{"formula": "Al2Ni", "sg": "Fm-3m", "xc": "PBEsol", "volume [Å³/atom]": 14.9}
{"formula": "LiPdAu", "sg": "Imma", "case": "1 + 1 superlattice", "xc": "BLYP", "volume [Å³/atom]": 19.4}
{"formula": "Hf2Pd2Ni2ZnGa", "sg": "P-4m2", "case": "1 + 1 superlattice", "xc": "OFR2", "volume [Å³/atom]": 14.7}
{"formula": "ZnGePSb", "sg": "Cc", "xc": "PBEsol", "volume [Å³/atom]": 23.5}
{"formula": "IrFe3Ti4", "sg": "P4/mmm", "xc": "r2SCAN", "remark": "doubtful", "volume [Å³/atom]": 13.6}
{"formula": "Cu3Li", "sg": "I4/mmm", "xc": "MACE-MPA-0 (machine-learned potential)", "volume [Å³/atom]": 12.2}
{"formula": "CoIrSc2", "sg": "Fm-3m", "xc": "PBEsol", "volume [Å³/atom]": 15.5}
{"formula": "CuAlPt2W2", "sg": "P4mm", "case": "superlattice, 1/1 stacking", "xc": "EAM (force field)", "volume [Å³/atom]": 15.3}
{"formula": "MoCrP2", "sg": "P-3m1", "case": "superlattice, 3/3 stacking", "xc": "r2SCAN-L", "volume [Å³/atom]": 13.5}
{"formula": "Pd2Ni2TiZr", "sg": "Cmmm", "case": "superlattice, 1/1 stacking", "xc": "MACE-MPA-0 (machine-learned potential)", "volume [Å³/atom]": 15.4}
{"formula": "SnNiLaN", "sg": "P4/nmm", "xc": "r2SCAN+rVV10", "volume [Å³/atom]": 18.0}
{"formula": "Ag2CsBrCl2", "sg": "Cmcm", "xc": "PBEsol", "volume [Å³/atom]": 30.5}
{"formula": "K2ZnCdF6", "sg": "P4/mmm", "case": "1 + 1 superlattice", "xc": "SevenNet-0 (machine-learned potential)", "volume [Å³/atom]": 16.1}
{"formula": "Pt2Ir2PdV", "sg": "C2/m", "case": "superlattice, 1/1 stacking", "xc": "r2SCAN", "volume [Å³/atom]": 14.4}
{"formula": "hcp Ta", "sg": "P63/mmc", "lab value": "Ta (P-421m): volume 18.34 Å³/atom (diffraction)", "xc": "r2SCAN", "volume [Å³/atom]": 18.5}
{"formula": "PbSnHf", "sg": "Amm2", "case": "superlattice, 1/1 stacking", "xc": "PBEsol", "volume [Å³/atom]": 23.3}
{"formula": "NiCoWMo", "sg": "P4/mmm", "case": "superlattice, 2/2 stacking", "xc": "LDA", "remark": "doubtful", "volume [Å³/atom]": 12.4}
{"formula": "PdCoLa2Ge4Si2", "sg": "P4mm", "case": "superlattice, 1/1 stacking", "xc": "PET-OMat-S (machine-learned potential)", "volume [Å³/atom]": 19.0}
{"formula": "Ge2HfZrO6", "sg": "Pc", "case": "2 + 2 superlattice", "xc": "r2SCAN", "volume [Å³/atom]": 14.1}
{"formula": "ZrSnS2TeSe", "sg": "Cc", "case": "1 + 1 superlattice", "xc": "PBEsol", "volume [Å³/atom]": 25.6}
{"formula": "MgSr3Se2S2", "sg": "P4mm", "case": "superlattice, 2/2 stacking", "xc": "r2SCAN", "volume [Å³/atom]": 27.3}
{"formula": "Sc3LaP4", "sg": "Cmmm", "xc": "PBEsol", "volume [Å³/atom]": 20.3}
{"formula": "NdSF", "sg": "P4/nmm", "lab value": "volume 17.76 Å³/atom (diffraction)", "xc": "PBEsol", "volume [Å³/atom]": 17.2}
{"formula": "CdHgO2", "sg": "P21/c", "case": "2 + 2 superlattice", "lab value": "CdHgO2 (C2/m): volume 15.04 Å³/atom (diffraction)", "xc": "r2SCAN+D3(BJ)", "volume [Å³/atom]": 14.2}
{"formula": "TaMoIrRh", "sg": "Pmmm", "xc": "HSE06", "volume [Å³/atom]": 15.0}
{"formula": "SrBaO2", "sg": "P-6m2", "case": "superlattice, 1/1 stacking", "xc": "rigid-ion Morse (force field)", "volume [Å³/atom]": 18.9}
{"formula": "PbSnCo", "sg": "P4/mbm", "case": "superlattice, 1/1 stacking", "xc": "PBEsol", "volume [Å³/atom]": 19.0}
{"formula": "Sc4Mn4Si3Ge", "sg": "Pm", "xc": "PBEsol", "volume [Å³/atom]": 15.0}
{"formula": "YAsTe", "sg": "Pnma", "xc": "MS-PBEl", "volume [Å³/atom]": 25.4}
{"formula": "W2TiTa", "sg": "P4/mmm", "case": "superlattice, 1/1 stacking", "xc": "WC", "volume [Å³/atom]": 16.2}
{"formula": "HfZrGe4", "sg": "C2/m", "case": "2 + 2 superlattice", "xc": "PET-MAD-S 1.6 (machine-learned potential)", "volume [Å³/atom]": 18.0}
{"formula": "Ta5V5Ru2", "sg": "Pmma", "case": "2 + 2 superlattice", "xc": "HISS", "volume [Å³/atom]": 15.1}